Calculated properties

* Cd3S2Te (space group Cm): DFT-HSE06 lattice constant a 15.99 Å, b-axis length 4.326 Å, cell length c 10.24 Å
* TiTaN (space group P3m1), substitutional P impurity at the N site, 1 in 9: DFT-r2SCAN lattice constant a 3.068 Å, cell length c 4.870 Å, average distance from the dopant site to its 6 nearest neighbors 2.294 Å, ΔV/V (per-atom volumes) 3.460 %
* ScZr2Fe (space group P4mm): DFT-r2SCAN lattice constant a 3.179 Å, cell length c 7.749 Å
* ScTiSnN (space group P63mc): DFT-r2SCAN lattice constant a 3.203 Å, cell length c 13.99 Å, theoretical density 6.028 g/cm^3, mean distance to the closest neighbouring atom 2.353 Å, shortest interatomic distance 2.140 Å
* SnSe5 (space group C2/m), substitutional Pb impurity at the Sn site, 1 in 6: r²SCAN+D3(BJ) lattice constant a 12.54 Å, b-axis length 3.820 Å, cell length c 6.459 Å, average distance from the dopant site to its 6 nearest neighbors 2.806 Å, ΔV/V (per-atom volumes) 0.220 %
* AuGaTe2 (space group P1), substitutional Cd impurity at the Ga site (next to 1 Au and 4 Te), 1 in 8: r²SCAN+D3(BJ) lattice constant a 4.354 Å, b-axis length 7.508 Å, cell length c 8.152 Å, average distance from the dopant site to its 5 nearest neighbors 2.927 Å, ΔV/V (per-atom volumes) -0.148 %
* NbW3S2Se6 (space group Imm2), substitutional Al impurity at the W site (next to 6 Se), 1 in 6: r²SCAN+D3(BJ) lattice constant a 3.342 Å, b-axis length 25.39 Å, cell length c 5.800 Å, average distance from the dopant site to its 6 nearest neighbors 2.539 Å, ΔV/V (per-atom volumes) 1.663 %
* PtZn3 (space group I4/mmm): DFT-r2SCAN lattice constant a 3.740 Å, cell length c 7.970 Å, theoretical density 11.65 g/cm^3, mean distance to the closest neighbouring atom 2.645 Å, shortest interatomic distance 2.645 Å
* A15 Mo3Ir, substitutional Bi impurity at the Mo site, 1 in 24: DFT-r2SCAN lattice constant a 4.995 Å, average distance from the dopant site to its 14 nearest neighbors 2.953 Å, ΔV/V (per-atom volumes) 1.684 %
* Ga2AlNP2 (space group I-4m2): DFT-HSE06 lattice constant a 3.646 Å, cell length c 15.38 Å, theoretical density 3.937 g/cm^3, mean distance to the closest neighbouring atom 2.194 Å, shortest interatomic distance 2.071 Å
* In6As5Sb (space group C2), Pb substituting for In (next to 4 As), 1 in 24: DFT-PBEsol lattice constant a 6.174 Å, b-axis length 18.54 Å, cell length c 6.182 Å, average distance from the dopant site to its 4 nearest neighbors 2.771 Å, ΔV/V (per-atom volumes) 0.871 %
* Ta5Si3N (space group P63/mcm): DFT-r2SCAN lattice constant a 7.437 Å, cell length c 5.376 Å
* Ti8Ga4CN3 (space group P-3m1): DFT-r2SCAN lattice constant a 3.022 Å, cell length c 26.53 Å
* Ti6Ge2Si (space group P31m): DFT-r2SCAN lattice constant a 6.887 Å, cell length c 3.515 Å
* MnS (space group I-4m2), substitutional Cr impurity at the Mn site, 1 in 16: DFT-r2SCAN lattice constant a 3.929 Å, cell length c 5.498 Å, average distance from the dopant site to its 4 nearest neighbors 2.385 Å, ΔV/V (per-atom volumes) -0.344 %
* LiLuPtGe (space group F-43m): DFT-HSE06 lattice constant a 6.420 Å, theoretical density 11.29 g/cm^3, mean distance to the closest neighbouring atom 2.780 Å, mean nearest-neighbour (NN) distance of lutetium for a coordination number of 8 2.780 Å
* wurtzite-stannite Cu2ZnSiSe4: DFT-r2SCAN lattice constant a 7.738 Å, b-axis length 6.771 Å, cell length c 6.451 Å; vs experiment: a = 7.83, b = 6.737, c = 6.449 Å (295 K, X-ray powder diffraction, on the paper's own axes)
* hP12-WB2, substitutional vanadium impurity at the W site, 1 in 16: DFT-r2SCAN lattice constant a 3.006 Å, cell length c 13.93 Å, average distance from the dopant site to its 10 nearest neighbors 2.304 Å, ΔV/V (per-atom volumes) -0.585 %
* Sc6RuP2 (space group P31m), substitutional Hf impurity at the Sc site (11-fold site), 1 in 18: DFT-r2SCAN lattice constant a 7.214 Å, cell length c 3.849 Å, average distance from the dopant site to its 11 nearest neighbors 3.036 Å, ΔV/V (per-atom volumes) -0.330 %
* PdSe6I2, substitutional As impurity at the Se site (site 2 of 3) in a sheet, 1 in 24: r²SCAN+D3(BJ) lattice constant a 4.489 Å, b-axis length 8.641 Å, distance between the outermost atomic planes 4.330 Å, average distance from the dopant site to its 2 nearest neighbors 2.405 Å, per-atom area change ΔA/A_0 0.072 %
* KBr2Cl (space group Cm), substitutional S impurity at the Br site (3-fold site), 1 in 16: DFT-PBEsol lattice constant a 9.813 Å, b-axis length 4.741 Å, cell length c 6.445 Å, average distance from the impurity site to its closest neighbour 2.190 Å, ΔV/V (per-atom volumes) 0.761 %
* SrPd2InSn (space group P4/nmm): DFT-PBEsol lattice constant a 4.606 Å, cell length c 10.74 Å, theoretical density 7.785 g/cm^3, mean distance to the closest neighbouring atom 2.814 Å, shortest interatomic distance 2.618 Å
* Sc2SiSe (space group Cmcm): DFT-r2SCAN lattice constant a 3.880 Å, b-axis length 21.05 Å, cell length c 3.757 Å, theoretical density 4.264 g/cm^3, mean distance to the closest neighbouring atom 2.664 Å, shortest interatomic distance 2.524 Å
* In2Ga2PAs3 (space group P-4m2), Be substituting for Ga, 1 in 8: DFT-r2SCAN lattice constant a 4.084 Å, cell length c 11.72 Å, average distance from the dopant site to its 4 nearest neighbors 2.312 Å, ΔV/V (per-atom volumes) -1.752 %